Computed values

- La1 Mg5 Sr4 (P4/mmm, no. 123): r2SCAN atomic volume 35.7 Å³/atom
- Ge6 Ta2 W1 (C222, no. 21), (001) slab, 13.4 Å film: rev-vdW-DF2 D(E) averaged from about 0.2 eV below to about 0.2 eV above EF 0.555 states/eV per atom
- Ca2 Cu1 Fe1 O3 S1 (P4/nmm, no. 129), (100) slab, 5.6 Å film: PBEsol net magnetic moment μ 0.51 μB/atom
- Ge1 La3 S2 (P-3m1, no. 164), (11-20) slab, 6.4 Å film: SOGGA D(E) averaged from about 0.2 eV below to about 0.2 eV above EF 0.887 states/eV per atom
- S5 Se3 V2 W2 (P3m1, no. 156): r2SCAN+D3(BJ) D(E) averaged from about 0.4 eV below to about 0.4 eV above EF 0.167 states/eV per atom, degree of spin polarisation around EF -42.76 %, largest on-site spin moment 0.974 μB
- Hg2 S1 Se2 Sn4 Te3 (Pm, no. 6): PBEsol harmonic mean of the directional hole effective masses 0.814 m₀, 50th-percentile optical transition energy 1.811 eV, mixing enthalpy with respect to Pm Sn4Hg2S3Te3 and Pm Sn4Hg2Se3Te3 -2.431 meV per atom
- Bi1 Br2 O2 Sm1 (P4mm, no. 99): PBEsol atomic volume 20.3 Å³/atom
- Cr2ZrS4 (C2/m): PBEsol atomic volume 17.3 Å³/atom
- Ag2 Au5 Pd2 (C2/m, no. 12), (100) slab, 8.5 Å film: rev-vdW-DF2 (remark: doubtful) E_vac − EF 5.17 eV
- Cl7 F1 Ge2 Sn1 (Cm, no. 8): rev-vdW-DF2 atomic volume 25.7 Å³/atom
- Co1 In1 Ir1 Sc1 (F-43m, no. 216), (110) slab, 6.7 Å film: PBEsol D(E) averaged from about 0.2 eV below to about 0.2 eV above EF 0.743 states/eV per atom
- Al3 Ta2 (Fdd2, no. 43), (100) slab, 9.1 Å film: BEEF-vdW (remark: doubtful: it includes the strain energy of another functional's geometry) γ_surf 1.77 J m-2
- Mo1 S4 Te4 W3 (Cm, no. 8): r2SCAN+rVV10 cell parameter a 14.22 Å, lattice constant b 3.355 Å, lattice constant c 11.60 Å, crystallographic density Dx 7.841 g/cc, mean NN distance 2.525 Å, β (conventional cell) 100.1 °
- Ti2Sn (P63/mmc), Ca substituting for Sn, 1 in 12: PET-OMAD-S (machine-learned potential) substitutional energy 3.67 eV
- In1 Pd3 (P6_3/mmc, no. 194): PBEsol bulk elastic modulus 172 GPa
- In2 S2 Se1 (R-3m, no. 166), two-dimensional structure, 1 layer: r2SCAN+D3(BJ) electron affinity χ 5.82 eV
- Al4 Ir1 Rh1, (010)-oriented slab, about 7 Å thick (on the ordered crystal's own axes): HISS E_vac − EF 4.57 eV
- monoclinic NbTe2 (C2/m, no. 12): r2SCAN+SOC D(E) averaged from about 0.4 eV below to about 0.4 eV above EF 0.436 states/eV per atom
- Ba1 P1 Pd1 (P2_13, no. 198), B substitutional on P, 1 in 16: PET-OMat-S (machine-learned potential) substitutional energy 2.33 eV
- Co2 Ru3 (P-3m1, no. 164), (10-10) slab, 4.6 Å film: PBEsol γ_surf 2.94 J m-2
- Ag1 Al1 S2 (R-3m, no. 166): evGW@r2SCAN computed largest energy gap near the Fermi level 3.006 eV, computed energy separation between the highest filled and lowest empty states 3.006 eV [experiment: Ag1 Al1 S2 (I-42d): band gap = 3.13 eV (single crystal, room-temperature gap)]
- Cu2 Se4 Sn1 Zn1 (I-42m, no. 121), Pt substitutional on Cu, 1 in 10: AM05 computed energy separation between the highest filled and lowest empty states 0.000 eV
- Cu1 O4 Sn3, As substitutional on O (next to 1 Cu) in a sheet, 25% As: r2SCAN+D3(BJ) D(E) averaged from about 0.4 eV below to about 0.4 eV above EF 0.257 states/eV per atom
- V (Im-3m, no. 229), (001) slab, 7.4 Å film: PBEsol E_vac − EF 3.83 eV [experiment: V (Im-3m): work function = 4.44 eV (contact potential)]